DFT results

[HSE06] Fr2ThI6 (P-3m1), (10-10) facet, slab thickness = 14.5 Å: theoretical smallest direct gap = 4.180 eV
[r²SCAN] YSc3In2N6 (P3m1), neutral F_i defect, 48-atom supercell, referenced to the pure elements: E_form = 0.04 eV
[HSE06] Sr3GeN3 (R-3) (remark: doubtful): theoretical widest DOS gap near the Fermi level E_F = 0.791 eV
[PBEsol] Ba5Mg4Au4 (P-1), Ca_Mg defect, 1 out of 8: average DOS within approximately ±0.4 eV of the Fermi level = 0.779 states/eV per atom
[r²SCAN] MoP2 (Cmc21), V substituting for Mo, 1 in 12: substitutional energy = -0.08 eV
[MVS] InAl2P2As (Cm), (010) facet, slab thickness = 8.0 Å: E_vac − E_VBM = 6.09 eV
[HSE06] Ca2AsH (P4/nmm), (100) surface, 6.5 Å film: film thickness t from the outermost nuclear positions = 5.349 angstrom, minimum atomic pair distance r_min = 2.201 angstrom
[r²SCAN] WZ InAs, Nb_In defect, 1 out of 18 (remark: doubtful: the moment doesn't fit the electron count, so bands are partly filled on this k-mesh): theoretical widest DOS gap near the Fermi level E_F = 0.235 eV, theoretical energy of the lowest unoccupied state relative to the highest occupied state = 0.000 eV; vs measured: InAs (wurtzite, P63mc): band gap 0.48 eV (nanostructure, 10 K, polarized photocurrent spectroscopy)
[r²SCAN+rVV10] RbMnCl2Br (I4/mcm), neutral V_Mn defect, simulation box of 40 atoms: net spin magnetization integrated over the cell = 3 Bohr magnetons, maximum site-projected spin moment = 4.500 Bohr magnetons
[HSE06] Mn5Si (P-62m), neutral Si_Mn defect (next to 10 Mn and 2 Si), simulation box of 36 atoms: average DOS within approximately ±0.4 eV of the Fermi level = 0.451 states/eV per atom
[r²SCAN] Al2MnWO8 (Cmmm): theoretical widest DOS gap near the Fermi level E_F = 1.068 eV, theoretical energy of the lowest unoccupied state relative to the highest occupied state = 1.068 eV
[r²SCAN] Fr2Ni3Te4 (Fmmm), (110) facet, slab thickness = 5.7 Å: average nearest-neighbor distance = 2.740 angstrom, film thickness t from the outermost nuclear positions = 4.339 angstrom, minimum atomic pair distance r_min = 2.321 angstrom